Simulation summary

We ran optB88-vdW on the Y-Sc-Pd-Pt compound YScPdPt (Amm2, #38) and found that its density of states within about 0.2 eV of the Fermi level is 0.696 states/eV per atom and its mean Fermi velocity is 4.107 10⁵ m/s. When Cs1 H2 I1 S1 (Pmma, #51) is calculated with r2SCAN+SOC, the volume is 35 Å³/atom. When the Zr-Ir-Zn compound ZrIr2Zn (P4/mmm, #123) is calculated with LAK, the formation energy is -0.8 eV/atom. When Sr6Te5Se (C2/m) is calculated with r2SCAN meta-GGA, the density is 4.707 g/cm³, the mean distance to the nearest neighbour is 3.264 Å, the lattice constant a is 8.130 Å, the lattice constant b is 14.08 Å, the lattice constant c is 8.126 Å and the β of the conventional cell is 109.5 °. When MnTe (Cmc21) (+1.6% uniaxial strain along [100]) is calculated with MACE-MPA-0 (machine-learned potential), the volume is 33 Å³/atom. Measurements on unstrained MnTe (P63/mmc) find a volume of 25.25 Å³/atom (diffraction). When the Cd-Ir-Au compound Cd3IrAu2 (P4/mmm, #123) is calculated with DFT (PBEsol) (remark: doubtful: it relaxed to a cell whose proportions differ from the given one's by over 8%), the elastic constant C33 is 151.3 GPa, the elastic constant C44 is 51.61 GPa, the Poisson's ratio (Hill average) is 0.398, the longitudinal speed of sound in a polycrystal is 3.474 km/s, the transverse speed of sound in a polycrystal is 1.429 km/s and the elastic Debye temperature is 185.7 K. We ran HSE12s+SOC on the Ag-Ir compound AgIr7 (P4/mmm, #123) (-1% biaxial strain in the (110) plane) and found that its volume is 14 Å³/atom. When Ge1 K3 Se3 (C2/m, #12) is calculated with r2SCAN meta-GGA, the lowest optical phonon at the zone centre (negative if imaginary) is 46.87 cm⁻¹, the mean electronic relative permittivity is 4.037 and the long-wavelength refractive index (mean over directions) is 2.009. We ran SevenNet-l3i5 (machine-learned potential) on Ag4 Ge1 S6 Si1 (Cm, #8) and found that its volume is 22 Å³/atom. When Ge1 Mo2 Si1 Ta2 (P4mm, #99) is calculated with HSE06 hybrid DFT, the formation energy is -0.3 eV/atom. When the V-Ag compound VAg (P4/nmm, #129) is calculated with r2SCAN meta-GGA, the formation energy is 0.2 eV/atom. When the sodium potassium chloride NaK2Cl3 (I4/mmm, #139) is calculated with DFT (PBEsol), the static dielectric constant is 12. We ran MACE-MPA-0 (machine-learned potential) on the potassium barium titanium oxide KBaTi2O6 (Pmm2, #25) (remark: without LO-TO splitting) and found that its highest zone-center phonon is 552 cm-1. When the gallium aluminum phosphide GaAlP2 (P2/m, #10) is calculated with DFT (PBEsol) (remark: without LO-TO splitting), the highest zone-center phonon is 464 cm-1. When the barium yttrium oxide Ba2Y2O5 (C2/m, #12) is calculated with r2SCAN+D3(BJ)-ATM, the electron effective mass is 0.71 m_e. When Mg2 O6 Si1 Sn1 (R3, #146) is calculated with r2SCAN meta-GGA, the transverse speed of sound in a polycrystal is 4.633 km/s and the elastic Debye temperature is 712.7 K. When chalcopyrite silver indium sulfide (I-42d, #122) (+1% uniaxial strain along [100]) is calculated with HSE06 hybrid DFT (remark: without LO-TO splitting), the highest zone-center phonon is 330 cm-1. When TiNi2Si2 (I4/mmm) is calculated with DFT (PBEsol), the elastic constant C33 is 309.2 GPa, the elastic constant C44 is 76.57 GPa, the Poisson's ratio (Hill average) is 0.334, the longitudinal speed of sound in a polycrystal is 6.815 km/s, the transverse speed of sound in a polycrystal is 3.405 km/s and the elastic Debye temperature is 488.4 K. When Al2 Cd2 Se3 Te2 (P-3m1, #164) (on the lattice of Mg2Al2Se3Te2) is calculated with HSE06+D3, the calculated band gap is 1.7 eV. When the calcium aluminum indium oxide Ca2Al3InO8 (Pm, #6) is calculated with HSE06 hybrid DFT (remark: doubtful), the hole mass (harmonic mean over directions) is 1.385 m_e. When Al1 P1 Se1 Si1 (P3m1, #156) is calculated with r2SCAN+D3(BJ), the hole mass (harmonic mean over directions) is 0.449 m_e. We ran HSE03 on the Nb-V-Al compound NbV2Al (I4/mmm, #139) and found that its volume is 15 Å³/atom. When Br1 F2 Na1 (P6_3/mmc, #194) is calculated with DFT (PBEsol), the lowest optical phonon at the zone centre (negative if imaginary) is -32.53 cm⁻¹, the mean electronic relative permittivity is 2.439 and the long-wavelength refractive index (mean over directions) is 1.562. We ran DFT (PBEsol) on Hf1 O8 Si1 Sn2 (Cmmm, #65) and found that its bulk modulus is 219 GPa.